When rhombohedral Cd$_{3}$HgS$_{7}$Zn$_{3}$ (No. 160) is calculated with PET-OMat-S (machine-learned potential), the elastic constant C44 is 19.58 GPa, the Poisson's ratio (Hill average) is 0.329, the longitudinal speed of sound in a polycrystal is 4.247 km/s, the transverse speed of sound in a polycrystal is 2.145 km/s and the elastic Debye temperature is 249.4 K.

When SrNb2O6 (Pbcn) (on the lattice of CaNb2O6) is calculated with hybrid DFT (HSE06), the calculated smallest direct gap is 5.291 eV. Measurements on unstrained SrNb2O6 (P21/c) find a band gap of 4.18 eV (powder, UV-vis diffuse reflectance absorption edge).